Simulation summary

As measured, AgP2 (P21/c) has a = 6.217, b = 5.059, c = 7.806 Å (on the paper's own axes) and a density of 5.01 g/cm³. We ran PBE on AgP2 in P21/c and found that its lattice constant a is 6.241 Å, its lattice constant b is 5.116 Å, its lattice constant c is 7.892 Å, its density is 4.873 g/cm³, its mean distance to the nearest neighbour is 2.311 Å and its β of the conventional cell is 113.3 °.
We ran PBE on a (112̄0) thin film of lithium gallium selenide (around 8 Å in thickness, indices relative to the ordered structure's axes) and found that its lattice constant a is 7.024 Å, its lattice constant b is 7.185 Å, its mean distance to the nearest neighbour is 2.388 Å and its height between the outermost atoms is 7.124 Å.
We ran PBEsol on the Pb_Pt defect in L12 PtFe₃ (12.5% Pb doping) and found that its lattice constant a is 3.703 Å, its mean distance from the doped site to its 12 nearest neighbours is 2.673 Å and its change in volume per atom is 1.250 %.
We ran PBE on Al₃GaN₄ in Cm, monoclinic and found that its lattice constant a is 11.53 Å, its lattice constant b is 3.150 Å, its lattice constant c is 10.91 Å, its density is 3.932 g/cm³, its mean distance to the nearest neighbour is 1.909 Å and its β of the conventional cell is 118.2 °.
When silicon carbide in Cmc2₁, orthorhombic (-1% biaxial strain in the (101̄0) plane) is calculated with PBEsol, the lattice constant a is 3.053 Å, the lattice constant b is 5.362 Å and the lattice constant c is 9.993 Å.
Experimentally, unstrained PdNa2C2 (P-3m1) has a = 4.464 Å (powder diffraction). We ran PBEsol on PdNa₂C₂ in P3̄m1, trigonal (ε_biaxial = -1.2%, strain plane (0001) in the ordered-cell basis) and found that its lattice constant a is 4.405 Å and its lattice constant c is 5.225 Å.
As measured, HfN (Fm-3m) has a = 4.52 Å (fcc). We ran PBE on rock-salt HfN in Fm-3m and found that its lattice constant a is 4.534 Å.
When ZnCd₃Se₂Te₂ in P3m1, trigonal is calculated with PBE, the lattice constant a is 4.447 Å, the lattice constant c is 14.64 Å, the density is 5.403 g/cm³, the mean distance to the nearest neighbour is 2.677 Å and the shortest distance between two atoms is 2.481 Å.
In the lab, ZnPt3 (Pm-3m) shows a = 3.893 Å (L1_2, below about 800 C). When Cu3Au-type ZnPt₃ is calculated with PBEsol, the lattice constant a is 3.875 Å.
We ran PBE on AlGaNP in P3m1, trigonal and found that its lattice constant a is 3.519 Å and its lattice constant c is 17.40 Å.
Measurements on Ba2NiWO6 (Fm-3m) find a = 8.06 Å (powder, diffraction). When double perovskite barium nickel tungstate is calculated with PBEsol, the lattice constant a is 8.009 Å, the density is 7.928 g/cm³, the mean distance to the nearest neighbour is 2.127 Å and the mean distance from Ba to its 12 nearest neighbours is 2.832 Å.
As measured, NdAlO3 (R-3c) has a = 5.339, c = 12.996 Å (diffraction) and a density of 7030 kg/m³. We ran PBEsol on neodymium aluminate perovskite in R3̄c, rhombohedral and found that its lattice constant a is 5.300 Å, its lattice constant c is 12.85 Å, its density is 6.987 g/cm³, its mean distance to the nearest neighbour is 1.986 Å and its mean distance from Al to its 6 nearest neighbours is 1.887 Å.
When a (001) thin film of MnMgGe (film thickness ~13 Å) is calculated with PBEsol, the lattice constant a is 3.828 Å, the mean distance to the nearest neighbour is 2.556 Å and the height between the outermost atoms is 10.56 Å.
When Sr2SnZrO6 in I4/m is calculated with r2SCAN, the lattice constant a is 5.742 Å, the lattice constant c is 8.277 Å, the density is 5.855 g/cm³, the mean distance to the nearest neighbour is 2.174 Å and the mean distance from Sr to its 8 nearest neighbours is 2.748 Å.
When the N_O defect (6-fold site) in BiNa₃O₄ in Cmmm, orthorhombic (ε_biaxial = -0.8%, strain plane (001) in the ordered-cell basis, N doping level 12.5%) is calculated with PBEsol, the lattice constant a is 6.659 Å, the lattice constant b is 9.331 Å, the lattice constant c is 3.336 Å, the mean distance from the doped site to its 6 nearest neighbours is 2.377 Å and the change in volume per atom is 0.462 %.
Measurements on NbH2 (Fm-3m) find a = 4.56 Å (fluorite). When fluorite-type niobium dihydride in Fm3̄m, cubic is calculated with r2SCAN, the lattice constant a is 4.545 Å.
We ran LDA on InAlN₂ in R3̄m, rhombohedral and found that its lattice constant a is 3.053 Å, its lattice constant c is 15.16 Å, its density is 6.909 g/cm³, its mean distance to the nearest neighbour is 2.125 Å and its shortest distance between two atoms is 2.076 Å.
In the lab, KAu2 (P63/mmc) shows a = 5.623, c = 9.791 Å (diffraction). We ran PBE on C14 Laves phase KAu2 in P63/mmc and found that its lattice constant a is 5.767 Å, its lattice constant c is 9.850 Å, its density is 10.14 g/cm³, its mean distance to the nearest neighbour is 3.060 Å and its mean distance from K to its 16 nearest neighbours is 3.471 Å.
When the P_Si defect (site 3 of 5) in SnSi₅ in P3̄m1, trigonal (10% P doping) is calculated with PBEsol, the lattice constant a is 3.976 Å, the lattice constant c is 19.16 Å, the mean distance from the doped site to its 4 nearest neighbours is 2.331 Å and the change in volume per atom is -1.018 %.
As measured, ReNCl4 (I4) has a = 8.267, c = 4.051 Å (crystal structure determination). When rhenium nitride tetrachloride in I4, tetragonal is calculated with r²SCAN+rVV10, the lattice constant a is 8.185 Å and the lattice constant c is 4.015 Å.
We ran PBE on Cl substituting for O (next to 3 Ru) in Ru3IrO8 in R-3 (1 in 16) and found that its lattice constant a is 7.066 Å, its lattice constant c is 8.431 Å, its mean distance from the doped site to its 3 nearest neighbours is 2.185 Å and its change in volume per atom is 4.251 %.
We ran PBEsol on GeSi3O8 in Cmmm and found that its lattice constant a is 5.991 Å, its lattice constant b is 6.037 Å and its lattice constant c is 5.468 Å.
In the lab, BiF5 (I4/m) shows a = 6.581, c = 4.229 Å (diffraction). When bismuth pentafluoride in I4/m, tetragonal is calculated with PBE+D3(BJ), the lattice constant a is 6.643 Å and the lattice constant c is 4.336 Å.
When the P_As defect in zinc-blende aluminum arsenide (1 out of 16) is calculated with PBE, the lattice constant a is 5.719 Å, the mean distance from the doped site to its 4 nearest neighbours is 2.408 Å and the change in volume per atom is -0.771 %.